## hafnium mononitride (HfN) [#194], +2.4% axial strain along [0001] at fixed cross-section
DFT-PBEsol results
average DOS within approximately ±0.2 eV of the Fermi level: 0.281 states/eV per atom
strain-induced change in total energy: 11.06 meV/atom
σ (uniaxial, tension positive): 12.98 GPa

## NbMo3N4 [P-6m2], P-6m2 order with 12% unlike pairs
MACE-MPA-0 (machine-learned potential) results
transverse sound velocity v_t of the polycrystalline aggregate: 4.588 km/s
elastic-constant Debye temperature T_D: 702.0 K

## Fe2HfSi2 [Pbcm]
DFT-PBE results
average DOS within approximately ±0.4 eV of the Fermi level: 0.633 states/eV per atom
near-E_F spin polarization: -5.62 %
largest on-site spin moment: 1.195 μB

## NbMoN2 [P-3m1]
PET-OMat-S (machine-learned potential) results
elastic modulus C44: 241.8 GPa

## SiGe [#40], [001], [010] shear strain component = +1.5%
DFT-PBE results
average nearest-neighbor distance ⟨d_NN⟩: 2.402 Å
minimum first-shell coordination distance d_min of Si: 2.376 Å
largest Si–ligand distance in the first coordination shell: 2.463 Å

## Cu2NiIr [#8]
DFT-PBE results
average DOS within approximately ±0.2 eV of the Fermi level: 1.075 states/eV per atom
mean Fermi velocity ⟨v_F⟩: 2.379 10⁵ m/s

## TaBiPb2O6 [#38], [001], [100] shear strain component = +1.12%
DFT-r2SCAN results
m_h* (harmonic average over directions): 0.651 m_0
strain-induced change in total energy: -0.052 meV/atom
τ: -0.088 GPa

## W3Ta2C2N3 [#156], (0001) in-plane biaxial strain of +1%, no out-of-plane cell relaxation
PET-OMAD-S (machine-learned potential) results
strain-induced change in total energy: 5.112 meV/atom
mean in-plane stress σ_∥ (positive = tensile): 7.688 GPa

## vacancy-ordered double perovskite rubidium hexachloroplatinate(IV)
DFT-PBEsol results
remark: without LO-TO splitting
highest Γ-point phonon frequency: 340 1/cm

## Co4Hf4Si7 [I4/mmm]
DFT-PBEsol results
average DOS within approximately ±0.4 eV of the Fermi level: 0.443 states/eV per atom

## SrC2N2O2 [#15]
SevenNet-l3i5 (machine-learned potential) results
ΔE_f: -1.2 eV per atom

## GeTiO3 [#221]
DFT-PBE results
remark: doubtful
average electron effective mass: 0.28 m_0

## Hf4La2LiNaO12 [#1]
PBEsol+U results
remark: doubtful
m_h* (harmonic average over directions): 2.381 m_0

## GaIn3O6 [#146], (0001)-plane biaxial strain: -1%
DFT-PBE results
computed E_g^dir: 1.299 eV

## Bi5SbSeTe8, 2D sheet, uniaxial Δa/a_0 = +1.5%, with a the shortest lattice vector
DFT-PBEsol results
strain-induced change in total energy: 1.205 meV/atom
σ_2D (uniaxial, tensile positive): 0.800 N/m

## Ga4TeSe2S [#160]
PET-MAD-S 1.6+D3(BJ) (machine-learned potential) results
ΔE_f: -0.6 eV per atom

## Al5PtTi2 [#3]
DFT-PBEsol results
volume: 16 A^3/atom

## Hf8O13 [#148]
MACE-MPA-0 (machine-learned potential) results
ΔE_f: -3.2 eV per atom

## Co5Ge2Si3 [P4/mmm]
DFT (LDA) results
net magnetization: 0.2 μB/atom

## ZrHfS2Se2, 2D sheet, biaxial in-plane strain ε = -1.5%
DFT-PBE results
E_vac − E_VBM: 5.7 eV

## Sc2YLaO6 [#155]
vdW-DF-C09 results
average electron effective mass: 0.85 m_0

## Ga3InSe2S2 [#156], at 1.5 gigapascals
PET-OMat-S+D3(BJ) (machine-learned potential) results
volume: 23 A^3/atom

## V4P2O [#187]
DFT-PBEsol results
volume: 13 A^3/atom

## cobalt metal (Co) [#225]
WC results
elastic modulus C12: 194.9 GPa
elastic modulus C44: 162.1 GPa
largest on-site spin moment: 1.665 μB
experiment: C12 160 GPa (298 K), C44 92 GPa (298 K); Co (cubic close-packed (fcc), nanocrystalline, Fm-3m): ordered moment 1.8 μB (film, 21.6 nm, for Co, 300 K, SQUID magnetometry)